PBEsol predicts that HfZr$_{2}$C$_{3}$ (space group I4/mmm) has an electronic density of states near the Fermi level (within about 0.2 eV) of 0.141 states/eV per atom. HSE06 gives the (001) surface of In$_{3}$Te (space group Pnma) (9.7 Å thick film) a workfunction of 3.88 eV. As measured, Al0.6Ga0.4N (alloy, wurtzite, P63mc) has a band gap of 4.72 eV (film, 295 K, optical transmission). LDA gives Ge substituting for Al (site 1 of 3) in Ga2Al3N5 (space group R3m) (1 in 21) a theoretical largest energy gap near the Fermi level of 2.916 eV and a theoretical HOMO-LUMO energy gap ΔE$_{HL}$ of 0.000 eV. r2SCAN predicts that a neutral Mo vacancy (next to 6 Mo and 2 W) in ordered W$_{0.625}$Mo$_{0.375}$ (space group Pmm2) (supercell of 32 atoms) has an electronic density of states near the Fermi level (within about 0.4 eV) of 0.511 states/eV per atom.